Calculated properties

MgAg2SnTe4 (I-4), +1.2% uniaxial strain along [100] / MACE-MPA-0 (machine-learned potential) / strain energy per atom 0.260 meV per atom / stress along the uniaxial loading direction (positive for tension) 0.204 GPa
ordered Mg0.25Hg0.125Zn0.625Se (P3m1, no. 156) / GW (G0W0 from PBEsol) / calculated Eg^dir 1.326 eV
Br5 Cs4 Tl1 (I4, no. 79) / LDA / calculated band gap 3.72 eV
ordered In0.6Al0.4P0.6As0.4 (Imm2, no. 44), under biaxial strain of +2% in the (001) plane, other dimensions fixed / HSE06 / lowest optical-branch frequency at the BZ center (negative for an imaginary mode) 52.05 cm-1
ordered Mg0.5Hg0.5S (Pmn21, no. 31) / PBEsol / G_VRH 16.81 GPa / VRH-averaged elastic modulus E 45.99 GPa / highest Γ-point phonon frequency of the simulation cell 347.5 cm-1 / Hill-averaged Poisson ratio 0.368 / longitudinal sound velocity vl (polycrystalline) 4.005 km s⁻¹ / isotropic aggregate VS 1.830 km s⁻¹
Ba4 Cl3 I2 Sb1 (Cm, no. 8) / r²SCAN+D3(BJ) / enthalpy of formation -2.34 eV atom⁻¹
B1 Ga3 N4 (P-43m, no. 215) / PBEsol / bulk modulus 224 GPa
Co9 Ta2 Ti1 (P-3m1, no. 164), under biaxial strain of -1.5% in the (0001) plane / PET-MAD-S 1.6 (machine-learned potential) / strain energy per atom 8.959 meV per atom / average in-plane normal stress (+ tensile, − compressive) -8.600 GPa
C1 Ge1 Si1 (P3m1, no. 156), pressurized to 9 GPa / HSE12s / calculated band gap 0.00 eV
InAl2AsSb2 (P3m1) / LDA / stiffness matrix element C44 25.00 GPa / Hill-averaged Poisson ratio 0.289 / calculated Vickers hardness (empirical relation) 4.155 GPa / longitudinal sound velocity vl (polycrystalline) 4.403 km s⁻¹ / isotropic aggregate VS 2.400 km s⁻¹ / θD from elastic constants 261.8 K
S1 Si1 Te1 (R-3m, no. 166), under biaxial strain of +0.75% in the (0001) plane / rVV10 / electronic density of states near the Fermi level (within about 0.2 eV) 0.402 states/eV per atom / strain energy per atom 1.257 meV per atom / average in-plane normal stress (+ tensile, − compressive) 1.073 GPa
ordered Ga0.25Al0.75As0.75Sb0.25 (R3m, no. 160) / PBEsol / calculated band gap 0.55 eV
ScPd2 (Fddd) / HSE12 / calculated band gap 0.00 eV
AlN (Fm-3m), -1% biaxial strain in the (110) plane / B1WC / calculated Eg^dir 7.387 eV; vs measured: AlN (F-43m): smallest direct gap 5.93 eV (film, spectroscopic ellipsometry)
As1 Mn1 O1 Sc1 (P4/nmm, no. 129), under biaxial strain of +1% in the (001) plane / rVV10 / electronic density of states near the Fermi level (within about 0.2 eV) 0.408 states/eV per atom / degree of spin polarisation around EF -45.61 % / largest local magnetic moment (spin contribution) 1.766 μB / strain energy per atom 1.685 meV per atom / average in-plane normal stress (+ tensile, − compressive) 1.784 GPa
Ta2Nb3VC6 (P3m1) / PBEsol / bulk modulus 326 GPa
ordered Ba0.25Ca0.75Se (P63/mmc, no. 194) / MACE-MPA-0 (machine-learned potential) / V/N 29.1 A^3/atom
Cl1 H2 Lu1 (R-3m, no. 166) / r²SCAN+D3(BJ) / average electron effective mass 0.71 m0
Al2CO (P-4m2), +4.5% biaxial strain in the (001) plane, other dimensions held / r2SCAN / strain energy per atom 53.94 meV per atom / average in-plane normal stress (+ tensile, − compressive) 16.08 GPa
black P, applied [100]–[001] shear of +4.5% / HSE06+D3(BJ) (remark: without LO-TO splitting) / highest Γ-point phonon frequency 502 cm-1; vs measured: unstrained P (orthorhombic A17 black phosphorus, Cmce): highest zone-centre phonon 467 cm⁻¹ (Raman)
Au1 Ca1 Cs1 Te2 (Cmme, no. 67) / r²SCANh / calculated band gap 2.69 eV
ordered Ta2.5Nb0.5C2 (P4/m, no. 83) / HSE06 / calculated band gap 0.00 eV
ScCu4Zn (F-43m) / LDA+U / electronic density of states near the Fermi level (within about 0.2 eV) 0.501 states/eV per atom
C5 Pb1 Si4 (I-4, no. 82) / PET-OMAD-S+D3(BJ) (machine-learned potential) / enthalpy of formation 0.11 eV atom⁻¹
As3 Be1 Cd1 Sb1 Sn2 (Cm, no. 8) / r2SCAN (remark: without LO-TO splitting) / highest Γ-point phonon frequency 475 cm-1
As1 Ca2 I1 (R3m, no. 160) / MACE-MPA-0 (machine-learned potential) / enthalpy of formation -1.43 eV atom⁻¹
Hg2 S5 Se1 Zn4 (R3m, no. 160), under biaxial strain of +2% in the (0001) plane / PBEsol / strain energy per atom 6.098 meV per atom / average in-plane normal stress (+ tensile, − compressive) 2.219 GPa
ordered Si0.5Sn0.5 (I213, no. 199) / r2SCAN (remark: doubtful) / electron-phonon interaction constant lambda 0.924 / mean free path le of conduction electrons at 300 K 2.147 nm
wurtzite CdTe, uniaxial [0001] strain of +1%, laterally clamped / HSE06 / calculated band gap 1.48 eV; vs measured: CdTe (P63mc): band gap 1.47 eV (film, UV-Vis absorption)
ordered Ge0.5Sn0.5S0.5Se0.5 (Cm, no. 8) / r2SCAN (remark: doubtful: it relaxed to a cell whose proportions differ from the given one's by over 8%) / lowest optical-branch frequency at the BZ center (negative for an imaginary mode) 42.98 cm-1 / one-third of the trace of the high-frequency dielectric tensor 10.86 / polarization-averaged long-wavelength refractive index 3.295
Cu2 Sn3 (P-3m1, no. 164) / HSE06 / V/N 21.4 A^3/atom
Mg4 Ni1 Rh1 (Cmmm, no. 65), under biaxial strain of -3% in the (010) plane / PBEsol / electronic density of states near the Fermi level (within about 0.2 eV) 0.391 states/eV per atom